Simulation summary

- Ga3AlIn4S3Se5 (Pm): PBE+D3(BJ) volume 25.8 Å³ per atom
- Li2SbNbO6 (Amm2): GGA-PBEsol volume 14.2 Å³ per atom
- Mo8Ta2Ge3Si3 (C2): GGA-PBE volume 15.2 Å³ per atom
- AlIn2GaPAs3 (Pm): GGA-PBE volume 26.1 Å³ per atom
- PbCs2GeBr6 (I4/m): PET-OMAD-S (machine-learned potential) volume 36.0 Å³ per atom
- MgIr2Si (magnesium iridium silicide) (Fm-3m): r²SCAN volume 13.4 Å³ per atom
- CdZn3SeS2Te (Pmm2): Stillinger-Weber (force field) volume 24.0 Å³ per atom
- antiperovskite PbSr3O: WC volume 26.9 Å³ per atom [experimental value: volume 27.32 Å³/atom (diffraction)]
- Zr3Ru2WSi3 (zirconium ruthenium tungsten silicide) (Amm2): MACE-MPA-0 (machine-learned potential) volume 16.3 Å³ per atom
- InTe (indium telluride) (Fm-3m): PET-MAD-S 1.6 (machine-learned potential) volume 30.3 Å³ per atom [experimental value: volume 29.22 Å³/atom (diffraction)]
- Zn2HgCd2Se4S (Cm): GGA-PBE volume 26.5 Å³ per atom
- InGaS2 (indium gallium sulfide) (R3m): PBE+D3(BJ) volume 23.7 Å³ per atom
- geikielite (TiMgO3) (R-3): GGA-PBE volume 10.5 Å³ per atom [experimental value: volume 10.25 Å³/atom (diffraction)]
- antifluorite Mg2Si: LDA volume 20.8 Å³ per atom [experimental value: volume 21.34 Å³/atom (diffraction)]
- Ga2Ge2O7 (C2/c): SevenNet-l3i5 (machine-learned potential) volume 12.6 Å³ per atom
- Fe3NiSi2 (iron nickel silicide) (Amm2): PET-OMat-S (machine-learned potential) volume 11.0 Å³ per atom
- InAl2GaO6 (indium aluminum gallium oxide) (R3): SevenNet-l3i5 (machine-learned potential) volume 10.1 Å³ per atom
- In3AlP4 (indium aluminum phosphide) (Cm): GGA-PBE volume 24.9 Å³ per atom
- intermetallic PtNiCu2 (Pmm2): GGA-PBEsol volume 12.1 Å³ per atom
- antiperovskite Ca3NBi: PBE+D4 volume 23.5 Å³ per atom [experimental value: volume 23.36 Å³/atom (diffraction)]
- 2-MnP4: PET-OMat-S (machine-learned potential) volume 14.5 Å³ per atom [experimental value: volume 14.61 Å³/atom (diffraction)]
- hieratite (K2SiF6): GGA-PBEsol volume 14.6 Å³ per atom [experimental value: volume 14.99 Å³/atom (diffraction)]
- CSi3 (P21/m): GGA-PBEsol volume 15.0 Å³ per atom
- Co2Si (Pnma): CHGNet 0.3.0 (machine-learned potential) volume 10.8 Å³ per atom [experimental value: volume 10.89 Å³/atom (diffraction)]
- thortveitite-type Sc2Si2O7: LDA volume 11.2 Å³ per atom [experimental value: volume 11.47 Å³/atom (diffraction)]
- WMoSe3Te (P3m1): PBE+D3(BJ) volume 20.8 Å³ per atom
- spinel CdIn2O4 (Fd-3m): GGA-PBEsol volume 13.9 Å³ per atom [experimental value: volume 13.75 Å³/atom (diffraction)]
- Zn2Cd3SeTe4 (F222): SevenNet-0 (machine-learned potential) volume 32.2 Å³ per atom
- intermetallic VW (Pm-3m): GGA-PBEsol volume 14.2 Å³ per atom
- HfWO4 (hafnium tungsten oxide) (P21): PET-MAD-S 1.6+D3(BJ) (machine-learned potential) volume 10.8 Å³ per atom
- wurtzite GaP (P63mc): PET-OMat-S+D3(BJ) (machine-learned potential) volume 20.2 Å³ per atom [experimental value: GaP (F-43m): volume 20.24 Å³/atom (diffraction)]
- NaCl-type TbSe: GGA-PBEsol volume 23.6 Å³ per atom [experimental value: volume 23.65 Å³/atom (diffraction)]